First-principles data

L21 Ni2TaGa
functional: DFT (PBE)
average volume per atom: 13.4 Å³/atom
experiment: volume 13.05 Å³/atom (diffraction)

Mg2Al2Te2S3 (Imm2)
functional: HSE06 hybrid DFT
computed smallest direct band-gap energy E_g,dir: 2.84 eV

Sr2Sb2O3Se2 (C2)
functional: r2SCAN meta-GGA
E_form: -1.82 eV per atom

PbMg2I6 (P-31m)
functional: r2SCAN+rVV10
net magnetization: 0.00 μ_B/atom

BaCrI4 (I4/mcm)
functional: DFT (PBE)
net magnetization: 0.00 μ_B/atom

Hf3Ta2O11 (P2_1/c)
functional: HSE06 hybrid DFT
E_form: -3.31 eV per atom

ScMn8Ge4 (P6/mmm)
functional: r2SCAN meta-GGA
largest atomic magnetic moment: 3.73 μB
spontaneous magnetization: 0.00 T
magnitude of the spin polarization at the Fermi level: 0.0 %
energy of the lowest non-ferromagnetic order relative to the ferromagnetic state: -105 meV per magnetic atom

YZnAl (Cmcm)
functional: r2SCAN meta-GGA
E_form: -0.47 eV per atom

Th2Pt3Si (P-1)
functional: r2SCAN meta-GGA
net magnetization: 0.00 μ_B/atom

Li2Ti3Al5 (Pmma)
functional: r2SCAN meta-GGA
average volume per atom: 16.2 Å³/atom

Cs2RbYF6 (P-1)
functional: r2SCAN meta-GGA
average volume per atom: 25.0 Å³/atom
experiment: Cs2RbYF6 (Fm-3m): volume 22.29 Å³/atom (diffraction)

AgCaScTe3 (Cmcm)
functional: r2SCAN+rVV10
average volume per atom: 27.5 Å³/atom

PbTcO3 (Imma)
functional: r2SCAN meta-GGA
average volume per atom: 12.6 Å³/atom

pyrochlore PbTiO3
functional: DFT (PBE)
E_form: -2.12 eV per atom
experiment: PbTiO3 (P4mm): formation enthalpy -1195 kJ/mol, or -2.4765 eV/atom (298 K)

YIr2B2 (Fddd)
functional: DFT (PBE)
shear modulus: 47.5 GPa
E: 132 GPa

LaSeS (C2/m), anion: S
functional: r2SCAN meta-GGA
hydrolysis energy (forming H2S): -0.37 eV per H₂O

Tb3BiO6 (R3)
functional: HSE06 hybrid DFT
remark: 4f levels left out
computed smallest direct band-gap energy E_g,dir: 4.39 eV

BiCuSeCl2 (Cmc2_1)
functional: r2SCAN+rVV10
E_form: -0.75 eV per atom

arsenopyrite-type FeAsTe
functional: HSE06 hybrid DFT
computed band-gap energy: 0.00 eV

BeMnO2 (I-42d)
functional: r2SCAN meta-GGA
largest atomic magnetic moment: 3.85 μB
spontaneous magnetization: 0.00 T
energy of the lowest non-ferromagnetic order relative to the ferromagnetic state: -296 meV per magnetic atom

Mg3SiS4Br2 (Pnma)
functional: r2SCAN meta-GGA
average volume per atom: 21.8 Å³/atom

Sr3Fe2O5 (Immm), element: Fe
functional: PBEsol+U+V (U and V by linear response)
DFT+U+V bandgap E_g (PBEsol functional): 1.35 eV

NiWO4 (Cmcm)
functional: r2SCAN+U
E_form: -1.87 eV per atom
experiment: NiWO4 (P2/c): formation enthalpy -1127 kJ/mol

Li3Sr5Ag (I4mm)
functional: DFT (PBE)
E_form: -0.04 eV per atom